Formula; Symmetry; Case; Theory; Remark; Theoretical widest gap near the Fermi level [eV]; Theoretical gap between filled and empty levels [eV]; experiment
Sr3Hf3HO8; P1, #1; close pair; HISS; doubtful: the cells may differ in a second way, such as a distortion that only some of them made, so their differences needn't come from the stated change; 4.661; 1.053; -
β-NaFeO2-type zinc germanium nitride; -; silicon dopant on a nitrogen site (site 1 of 2), 1 in 16; r²SCAN+D3(BJ); -; 0.707; 0.707; undoped ZnGeN2 (beta-NaFeO2-type orthorhombic, Pna21): band gap 3.4 eV (powder, UV-vis diffuse reflectance)
BaMg2Sb2; I4/mmm; Li substituting for Mg, 1 in 18; r2SCAN meta-GGA; -; 0.602; 0.000; -
Hf3ZrSSe7; P3m1, #156; tellurium dopant on a selenium site (site 7 of 7), 1 in 21; M11; -; 5.751; 5.751; -
MgZnO2; P2/m; neutral O vacancy (next to 1 Mg and 5 Zn), 32-atom cell; DFT (PBEsol); -; 1.409; 1.409; Mg0.5Zn0.5O (alloy): band gap 4.5 eV (film)
AsOF; P21, #4; -; HSE06+D3(BJ); -; 4.932; 4.932; -
Mg2Cd2SeTe3; C2; I substituting for Te (site 2 of 3), 1 in 12; PBEsol+D3(BJ); -; 1.126; 0.000; -
RbK5As2; P3m1; neutral Cu interstitial, 24-atom cell; r²SCAN+D3(BJ)-ATM; -; 0.257; 0.000; -